Simulation summary

## tetragonal La4Ga2N (space group I4/mmm)
DFT-HSE06 results
DOS near E_F (about ±0.2 eV): 0.493 states/eV per atom

## cubic beryllium telluride (BeTe) (space group F-43m)
r2SCAN+D3(BJ) results
cell volume per atom: 22.2 Å³ per atom

## tetragonal Co3RhSi8 (space group P422)
MS2 results
remark: doubtful: it includes the strain energy of another functional's geometry
enthalpy of formation: -0.25 eV/atom

## cubic PtGa (space group Pm-3m)
PET-OMat-S (machine-learned potential) results
cell volume per atom: 15.4 Å³ per atom

## SnSe (space group P21/m), at 1.5 GPa
DFT-PBEsol results
cell volume per atom: 27.6 Å³ per atom
experimental value: SnSe (Fm-3m) at ambient pressure: volume 27.27 Å³/atom (diffraction)

## rhombohedral Co2Ag3 (space group R-3m)
DFT-HSE06 results
remark: doubtful: it relaxed to a cell whose proportions differ from the given one's by over 8%
net magnetic moment μ: 0.77 Bohr magnetons per atom

## Ni2Bi (space group Fd-3m)
DFT-r2SCAN results
net magnetic moment μ: 0.27 Bohr magnetons per atom

## tetragonal FeIr2Al3 (space group P4/mmm)
MACE-MPA-0 (machine-learned potential) results
bulk modulus B: 231 GPa

## Au2GaAlSe4 (space group I-42m)
MACE-MPA-0 (machine-learned potential) results
cell volume per atom: 25.2 Å³ per atom

## hexagonal Mg5Pd (space group P-62m)
DFT-PBEsol results
lowest optical-branch frequency at the BZ center (negative for an imaginary mode): 88.94 cm^-1

## tetragonal Ba2GeSiN4 (space group I-4)
DFT-PBEsol results
bulk modulus B: 125 GPa

## cubic NbPt3 (space group Pm-3m)
PET-OMat-S (machine-learned potential) results
cell volume per atom: 16.0 Å³ per atom
experimental value: NbPt3 (P21/m): volume 15.35 Å³/atom (diffraction)

## tetragonal MgScIrPt (space group P4mm)
RPA@r2SCAN results
enthalpy of formation: -0.94 eV/atom

## tetragonal YScSb2O8 (space group I-4m2)
DFT-r2SCAN results
enthalpy of formation: -2.35 eV/atom

## trigonal HfSn2O6 (space group P-31m), uniaxial strain ε = +2.4% along [0001]
DFT-PBEsol results
lowest optical-branch frequency at the BZ center (negative for an imaginary mode): 100.3 cm^-1
mean high-frequency relative permittivity: 4.668
polarization-averaged long-wavelength refractive index: 2.160
extraordinary minus ordinary refractive index: -0.040

## orthorhombic Cd4S2SeTe (space group Amm2)
r2SCAN0 results
theoretical direct band gap: 2.152 eV

## monoclinic H2MgO2 (space group Cm)
r2SCAN+D3(BJ)-ATM results
low-frequency dielectric constant: 6.1
experimental value: H2MgO2 (brucite, P-3m1): static permittivity 8.9

## orthorhombic Be2PN3 (space group Cmc21)
PET-OMAD-S (machine-learned potential) results
cell volume per atom: 7.8 Å³ per atom

## trigonal Ni2Zn2Ge (space group P-3m1)
SevenNet-0 (machine-learned potential) results
cell volume per atom: 13.9 Å³ per atom

## monoclinic MgHg3RhNi (space group C2/m), at 12 gigapascals
optB88-vdW results
cell volume per atom: 18.7 Å³ per atom

## tetragonal Na2LiAlI4 (space group I4/mmm)
PET-OMat-S (machine-learned potential) results
lowest optical-branch frequency at the BZ center (negative for an imaginary mode): -93.18 cm^-1

## tetragonal HfZr2SiO8 (space group P-42m)
vdW-DF3-opt2 results
theoretical band gap: 3.79 eV

## tetragonal SnHg4Se4Te (space group I-4m2)
DFT-r2SCAN results
remark: without LO-TO splitting
highest-frequency Γ mode without LO–TO splitting: 163 cm^-1

## orthorhombic HfTi2Mo (space group Immm), in the HfTi2Cr lattice
DFT-r2SCAN results
theoretical band gap: 0.00 eV

## tetragonal Nb3S2 (space group I4/mmm)
HSE12s results
DOS near E_F (about ±0.2 eV): 0.354 states/eV per atom

## tetragonal beryllium oxide (BeO) (space group P42/mnm)
DFT-PBEsol results
theoretical band gap: 7.09 eV
experimental value: BeO (P63mc): band gap 10.6 eV

## tetragonal Ta4Pt (space group I4/m)
DFT-HSE06 results
DOS near E_F (about ±0.4 eV): 0.580 states/eV per atom

## CsK2Cu3As2 (space group R-3m), at 2 GPa
DFT-PBEsol results
remark: doubtful
mean high-frequency relative permittivity: 9.134
polarization-averaged long-wavelength refractive index: 3.022

## alpha-Sn (space group Fd-3m), -1.2% biaxial strain in the (001) plane
DFT-PBEsol results
cell volume per atom: 34.4 Å³ per atom
experimental value: unstrained Sn (Fd-3m): volume 34.19 Å³/atom (diffraction)

## orthorhombic HfZr3Au4Al4 (space group Imm2)
MACE-MPA-0 (machine-learned potential) results
bulk modulus B: 121 GPa

## CsCl-type strontium telluride
DFT-r2SCAN results
cell volume per atom: 34.0 Å³ per atom

## tetragonal Mg2Hg2SeTe3 (space group P-4m2)
DFT-HSE06 results
lowest optical-branch frequency at the BZ center (negative for an imaginary mode): 24.90 cm^-1